Simulation summary

With optB88-vdW, we obtain for AuCuSn2 in Imm2, orthorhombic (-1.5% strain along [010], no Poisson relaxation) a calculated Eg of 0.00 eV.

With DFT (LDA), we obtain for AgInAsCl in P3m1 (-2% biaxial strain in the (0001) plane) (remark: doubtful: the gap is so narrow that the bands may be crossed or inverted) a calculated Eg of 0.09 eV.

With DFT (PBE), we obtain for Zn3Ga2O6 in R3m (+1.5% shear strain between [11-20] and [1-100]) a calculated Eg of 0.86 eV.

With PBE0@PBE, we obtain for BaAg2SnS4 in I222, orthorhombic (+1% biaxial strain parallel to (001)) a calculated Eg of 2.07 eV. In the lab, unstrained BaAg2SnS4 (orthorhombic, I222) shows a band gap of 1.77 eV (single crystal).

Calculations on Sn2GeSiO8 in C2/m, monoclinic with DFT (r2SCAN) yield a calculated Eg of 2.27 eV.

Calculations on ScAlN2 in C2/m (+1.6% biaxial strain in the (010) plane) with DFT (PBE) yield a calculated Eg of 0.80 eV.

With DFT (PBE), we obtain for MgZnSi2O6 in Cm, monoclinic (+1.5% biaxial strain parallel to (100)) a calculated Eg of 3.51 eV.

Calculations on Zr2N2O in I4/mmm, tetragonal (pressurized to 1.5 GPa) with GW (G₀W₀@PBEsol) yield a calculated Eg of 2.72 eV.

With PBE0@PBE, we obtain for GaN in P63/mmc a calculated Eg of 2.92 eV. Experiment gives GaN (hexagonal, P63mc) a band gap of 3.4 eV.

With hybrid DFT (HSE06), we obtain for SnGeSi2O8 in Imm2 (+2% biaxial strain in the (010) plane, other dimensions held) a calculated Eg of 3.92 eV.

With DFT (PBEsol), we obtain for ordered W0.25Mo0.75S2 in Pmm2, orthorhombic a calculated Eg of 0.87 eV.

With HSE06@PBE, we obtain for a 2D form of ordered GaTe0.5Se0.5 a calculated Eg of 1.88 eV.

With HSE06@PBE, we obtain for NaCl-type rubidium bromide (pressurized to 3 GPa) a calculated Eg of 5.77 eV. As measured, RbBr (Fm-3m) at ambient pressure has an optical gap of 6.6 eV (lowest absorption peak).

Calculations on Ni11Ge2Se4 in P4mm, tetragonal (ε_biax = +2.4% in the (001) plane, all other strains zero) with rev-vdW-DF2 yield a calculated Eg of 0.00 eV.

Calculations on ZnSc2SiO6 in I4/m, tetragonal with GLLB-SC yield a calculated Eg of 4.61 eV.

With LDA (VWN), we obtain for ε-indium(II) selenide in P-6m2, hexagonal (remark: doubtful: the gap is so narrow that the bands may be crossed or inverted) a calculated Eg of 0.07 eV. Measurements on it find a band gap of 1.31 eV (4 K, near-band-edge photoluminescence peak).

Calculations on cubic SrTiO3 in Pm-3m (+2.25% shear strain between [110] and [001]) with LDA (VWN) yield a calculated Eg of 1.73 eV. When unstrained SrTiO3 (cubic perovskite, Pm-3m) is measured, the band gap is 3.2 eV.

With mBJ, we obtain for HfTiSn2O8 in I-42m, tetragonal a calculated Eg of 3.71 eV.

With HSE06@PBE, we obtain for Ga2Al2Sb3As in C2, monoclinic a calculated Eg of 0.92 eV.

Calculations on ScTaO4 in Cmmm (+1.6% biaxial strain in the (001) plane) with DFT (LDA) yield a calculated Eg of 2.45 eV.

With DFT (PBEsol), we obtain for a sheet of WSTe a calculated Eg of 1.33 eV.

Calculations on K3BaSe2I in P4/mmm, tetragonal (with the lattice vectors of K3BaSe2Br) with B3LYP yield a calculated Eg of 2.11 eV.

With hybrid DFT (HSE06), we obtain for a sheet of CuI a calculated Eg of 3.37 eV.

With HSE06@PBE, we obtain for Ba2ZrSnO6 in I4/m (on the lattice of Sr2ZrSnO6) a calculated Eg of 6.53 eV. In experiments on unstrained BaZr0.5Sn0.5O3 (alloy, Pm-3m), the band gap is 4.2 eV (UV-vis diffuse reflectance at room temperature).

With LDA (VWN), we obtain for CuNi in P-6m2, hexagonal a calculated Eg of 0.00 eV.

With DFT (PBEsol), we obtain for TaMo2N3 in P-3m1, trigonal (-0.75% biaxial strain parallel to (10-10)) a calculated Eg of 0.00 eV.

With HSE06@PBE, we obtain for NaH in Fm-3m (-2.4% uniaxial strain along [001]) a calculated Eg of 4.87 eV.

Calculations on β-GaSe in P63/mmc (+3.38% shear strain between [1-100] and [0001]) with HSE06@PBE yield a calculated Eg of 1.59 eV. In experiments on unstrained GaSe (P63/mmc), the band gap is 2.0 eV.

Calculations on tetragonal double perovskite Sr2CdWO6 in I4/m, tetragonal with PBE0@PBE yield a calculated Eg of 5.63 eV.

With GFN1-xTB (tight binding), we obtain for AlB4N5 in R3m (+1% biaxial strain in the (10-10) plane) a calculated Eg of 0.83 eV.

Calculations on InAl2Sb3 in P3m1 with GW (G₀W₀@PBE) yield a calculated Eg of 1.19 eV.

With DFT (r2SCAN), we obtain for BaSrIn2O5 in Cc, monoclinic a calculated Eg of 1.49 eV.